{"compound": "antifluorite Na2Se", "space_group": "Fm-3m", "system": "-2% biaxial strain in the (110) plane", "method": "DFT (PBEsol)", "density [g/cm³]": 2.735, "mean distance to the nearest neighbour [Å]": 2.889, "shortest distance from Se to its first shell of neighbours [Å]": 2.889, "longest distance from Se to its first shell of neighbours [Å]": 2.932, "strain normal to the (110) plane [%]": 1.358, "measured": "unstrained Na2Se (Fm-3m): density 2.625 g/cm³ (283 K)"}
{"compound": "TaNb", "space_group": "P4/nmm", "method": "DFT (PBEsol)", "density [g/cm³]": 12.94, "mean distance to the nearest neighbour [Å]": 2.832, "lattice constant a [Å]": 3.273, "lattice constant c [Å]": 6.563, "mean distance from the Nb site to its 8 nearest neighbours [Å]": 2.832}
{"compound": "YHg₂", "space_group": "P6/mmm", "method": "r2SCAN meta-GGA", "density [g/cm³]": 11.30, "mean distance to the nearest neighbour [Å]": 2.979, "lattice constant a [Å]": 4.870, "lattice constant c [Å]": 3.507, "mean distance from the Y site to its 14 nearest neighbours [Å]": 3.341, "measured": "a = 4.771, c = 3.536 Å (diffraction)"}
{"compound": "SrCa₃O₄", "space_group": "Pm3̄m", "method": "DFT (PBEsol)", "density [g/cm³]": 3.881, "mean distance to the nearest neighbour [Å]": 2.441, "lattice constant a [Å]": 4.881, "mean distance from Sr to its 6 nearest neighbours [Å]": 2.441, "mean distance from Ca to its 6 nearest neighbours [Å]": 2.441}
{"compound": "InB3N4", "space_group": "P-43m", "system": "-0.75% biaxial strain in the (001) plane", "method": "DFT (PBEsol)", "density [g/cm³]": 5.345, "mean distance to the nearest neighbour [Å]": 1.697, "shortest distance from In to its first shell of neighbours [Å]": 1.958, "longest distance from In to its first shell of neighbours [Å]": 1.958, "strain normal to the (001) plane [%]": 0.614}
{"compound": "TiWRuNi", "space_group": "F4̄3m", "method": "DFT (PBEsol)", "density [g/cm³]": 11.75, "mean distance to the nearest neighbour [Å]": 2.619, "lattice constant a [Å]": 6.049, "mean distance from the Ru site to its 8 nearest neighbours [Å]": 2.619}
{"compound": "Al₄P₃As", "space_group": "R3m", "method": "DFT (PBEsol)", "density [g/cm³]": 2.718, "mean distance to the nearest neighbour [Å]": 2.378, "lattice constant a [Å]": 3.905, "lattice constant c [Å]": 38.27, "mean distance from the Al site to its 4 nearest neighbours [Å]": 2.392}
{"compound": "InGaBP₃", "space_group": "Imm2", "method": "r2SCAN meta-GGA", "density [g/cm³]": 4.265, "mean distance to the nearest neighbour [Å]": 2.243, "lattice constant a [Å]": 3.682, "lattice constant b [Å]": 3.683, "lattice constant c [Å]": 16.55, "mean distance from the P site to its first shell of neighbours [Å]": 2.273}
{"compound": "Cs₂SnBr₂Cl₄", "space_group": "I4/mmm", "method": "r2SCAN meta-GGA", "density [g/cm³]": 3.781, "mean distance to the nearest neighbour [Å]": 2.782, "lattice constant a [Å]": 7.604, "lattice constant c [Å]": 10.42, "mean distance from Cl to its nearest neighbour [Å]": 2.463, "mean distance from Br to its nearest neighbour [Å]": 2.610}
{"compound": "antiperovskite Ca₃NBi", "method": "DFT (PBEsol)", "density [g/cm³]": 4.998, "mean distance to the nearest neighbour [Å]": 2.625, "lattice constant a [Å]": 4.849, "mean distance from the Bi site to its 12 nearest neighbours [Å]": 3.429, "measured": "a = 4.888 Å (powder X-ray diffraction)"}
{"compound": "TiCuIrAl", "space_group": "F-43m", "method": "DFT (PBEsol)", "density [g/cm³]": 9.975, "mean distance to the nearest neighbour [Å]": 2.615, "lattice constant a [Å]": 6.038, "mean distance from the Cu site to its 8 nearest neighbours [Å]": 2.615}
{"compound": "B1 PbS", "system": "started as Pmmn", "method": "DFT (PBEsol)", "density [g/cm³]": 7.729, "mean distance to the nearest neighbour [Å]": 2.951, "lattice constant a [Å]": 5.902, "shortest distance from Pb to another atom [Å]": 2.951, "measured": "density 7.5 g/cm³ (cubic, 299 K), a = 5.936 Å (halite, 298 K)"}
{"compound": "AuIn2", "space_group": "Fm-3m", "system": "+1% uniaxial strain along [001]", "method": "DFT (PBEsol)", "density [g/cm³]": 10.10, "mean distance to the nearest neighbour [Å]": 2.835, "shortest distance from Au to its first shell of neighbours [Å]": 2.835, "longest distance from Au to its first shell of neighbours [Å]": 2.835, "mean transverse strain [%]": -0.437, "measured": "unstrained AuIn2 (Fm-3m): density 10.3 g/cm³"}
{"compound": "zinc-blende ZnTe", "system": "-1.2% biaxial strain in the (001) plane", "method": "DFT (PBEsol)", "density [g/cm³]": 5.807, "mean distance to the nearest neighbour [Å]": 2.617, "shortest distance from Te to its first shell of neighbours [Å]": 2.617, "longest distance from Te to its first shell of neighbours [Å]": 2.617, "strain normal to the (001) plane [%]": 1.391, "measured": "unstrained ZnTe (zincblende, F-43m): density 5.7 g/cm³"}
{"compound": "zinc-blende ZnSe", "space_group": "F4̄3m", "system": "-1% biaxial strain in the (001) plane", "method": "DFT (PBEsol)", "density [g/cm³]": 5.417, "mean distance to the nearest neighbour [Å]": 2.431, "shortest distance from Zn to its first shell of neighbours [Å]": 2.431, "longest distance from Zn to its first shell of neighbours [Å]": 2.431, "strain normal to the (001) plane [%]": 1.186, "measured": "unstrained ZnSe (F-43m): density 5.27 g/cm³ (300 K)"}
{"compound": "V₂CN", "space_group": "P6̄m2", "method": "DFT (PBEsol)", "density [g/cm³]": 5.301, "mean distance to the nearest neighbour [Å]": 1.958, "lattice constant a [Å]": 3.391, "lattice constant c [Å]": 4.023, "mean distance from the V site to its 4 nearest neighbours [Å]": 1.971}